DFT results

| compound | space group | functional | remark | atomic volume [Å³ per atom] | experiment |
|---|---|---|---|---|---|
| TiNbC2 | P4/mmm, no. 123 | DFT (PBE) | - | 10.7 | - |
| Mn2SiO4 | Fd-3m, no. 227 | rigid-ion Morse (force field) | not the ground state | 10.6 | Mn2SiO4 (Pnma): volume 11.62 Å³/atom (diffraction) |